Crystal	Space group	System	Functional	Volume [Å³ per atom]	expt.
GaAl3As4	Amm2	-3% uniaxial strain along [100]	GFN1-xTB (tight binding)	21.9	-
hcp osmium	-	(11-20) biaxial strain, ε = +3%	SevenNet-l3i5 (machine-learned potential)	14.8	unstrained Os (P63/mmc): volume 13.99 Å³/atom (diffraction)
Mo1 S2 Ta1 Te2	P-6m2	uniaxially strained by -1.6% along [0001]	LDA	20.0	-
baddeleyite-type TiO2	P21/c	-	PBEsol	9.5	volume 8.68 Å³/atom (diffraction)